{"compound": "orthorhombic SiAs₂", "space_group": "Pbam", "method": "G0W0 from r2SCAN, before the exciton", "calculated band gap by G0W0, before the exciton [eV]": 1.70}
{"compound": "Mg₂Sn₂AsP₃", "space_group": "C2", "system": "C at the P position (C(P))", "method": "the study of a defect (r2SCAN+rVV10, against HSE06's band edges, with one trapped carrier's self-interaction removed)", "defect's formation energy in mid-gap, under the growth that favours it [eV]": 2.58, "defect's formation energy in mid-gap on its cheapest site, under the growth that favours it [eV]": 2.58}
{"compound": "Ni₇Pd(100) surface", "space_group": "Fm3̄m", "method": "r²SCAN", "surface energy [J/m2]": 2.3}
{"compound": "anti-CdI2-type Ti2O", "space_group": "P-3m1", "system": "no spin", "method": "r²SCAN", "volume [Å³/atom]": 12}
{"compound": "AgHf₄N₃", "space_group": "R3̄m", "method": "r²SCAN", "remark": "with spin-orbit coupling", "energy above competing phases [meV/atom]": 71}
{"compound": "ZrAgZn", "space_group": "P63/mmc", "method": "r²SCAN", "formation energy [eV/atom]": -0.2}
{"compound": "C49 HfSi2", "space_group": "Cmcm", "system": "dilute Bi solute", "method": "r²SCAN", "heat of solution of Bi [eV]": 2.33, "heat of solution of Bi at saturation [eV]": 2.33, "change of volume by one atom of Bi [Å³]": 14.3}
{"compound": "U₂C₂Se", "space_group": "C2/c", "method": "r2SCAN+rVV10", "bulk modulus [GPa]": 92}
{"compound": "zircon-type ScAsO4", "space_group": "I41/amd", "method": "r2SCAN, harmonic", "lowest optical phonon at Γ (negative if imaginary) by r2SCAN [cm⁻¹]": 96, "highest phonon at Γ without the LO shift by r2SCAN [cm⁻¹]": 912, "lowest phonon among the waves that double the cell (negative if imaginary) by r2SCAN [cm⁻¹]": 96, "most imaginary phonon (negative, or 0 if there is none) by r2SCAN [cm⁻¹]": 0, "top of the phonon spectrum by r2SCAN [cm⁻¹]": 967, "mean phonon frequency by r2SCAN [cm⁻¹]": 414}
{"compound": "TiNb5C6", "space_group": "C2/m", "system": "neutral C vacancy", "method": "PBEsol", "change of the net moment by a vacancy [μB]": 0.00}
{"compound": "CsCl-type MgPd", "space_group": "Pm3̄m", "method": "r²SCAN", "volume [Å³/atom]": 16, "expt.": "volume 15.78 Å³/atom (diffraction)"}
{"compound": "Zr₄Cd₂O", "space_group": "C2/m", "method": "r²SCAN", "volume [Å³/atom]": 19}
{"compound": "Sc₂In₂N", "space_group": "R3̄m", "method": "RPA on RPBE's orbitals, for r2SCAN+rVV10's lowest face", "surface energy by the RPA [J/m²]": 0.86}
{"compound": "CrOBr", "space_group": "Pmmn", "method": "r2SCAN+U+rVV10", "remark": "the magnetic order is undecided", "largest atomic moment [μB]": 2.47, "magnetisation [T]": 0.67, "lead of parallel spins over the best other order [meV per magnetic atom]": 0.0}
{"compound": "Sr4Pd5Zn3", "space_group": "P-6m2", "system": "interstitial B", "method": "r²SCAN", "remark": "with one Pd atom pushed out of its site", "volume that one added B atom takes up [Å³]": -13.1}
{"compound": "NaCl-type HfO", "method": "r²SCAN", "net magnetic moment [μB/atom]": 0.0}
{"compound": "AgPN2", "space_group": "I-42d", "method": "r²SCAN", "net magnetic moment [μB/atom]": 0.0}
{"compound": "Ga₄SbAs₃(310) surface", "space_group": "P4̄3m", "method": "r2SCAN+rVV10", "surface energy [J/m2]": 0.9}
{"compound": "Hf₃Zn₃N(311) surface", "space_group": "Fd3̄m", "method": "r2SCAN+rVV10", "surface energy [J/m2]": 2.3}
{"compound": "Hf5GaSn3", "space_group": "P63/mcm", "method": "r²SCAN", "elongation of the equilibrium shape": 1.06, "flatness of the equilibrium shape": 1, "share of the equilibrium shape on its main form of face [%]": 48, "mean surface energy of the equilibrium shape [J/m²]": 1.58, "formation energy of a 5 nm particle [eV per atom]": -0.270, "sphericity of the equilibrium shape": 0.94}
{"compound": "Heusler Co₂TiAl", "space_group": "Fm3̄m", "method": "r2SCAN, from the Fermi surface", "mean plasma frequency [eV]": 3.94}
{"compound": "BiCoO₃(100) surface", "space_group": "Pnma", "system": "on: cation", "method": "r2SCAN+U", "adsorption energy of NH3 on a metal or metalloid ion [eV]": -0.86}
{"compound": "Cu₂ZrSn", "space_group": "P6₃/mmc", "system": "Si interstitial (Siᵢ)", "method": "r²SCAN", "volume that one added Si atom takes up [Å³]": 22.4, "change of the cell's net moment with one Si atom added [μB]": 0.00}
{"compound": "CuCrAs₂S₆", "space_group": "P2₁/c", "method": "HSE06", "calculated least direct gap [eV]": 1.95}